First-principles data

Q: What does PBE give for a two-dimensional crystal of GaSbSeTe2 (remark: doubtful)?
A: The ionization potential is 5.13 eV.

Task: estimate the PBE+D3(BJ) result for SnSSe [C2/m].
Answer: computed band gap 0.71 eV
In the lab, SnSSe (alloy, P-3m1) shows a band gap of 1.59 eV (nanostructure, diffuse reflectance).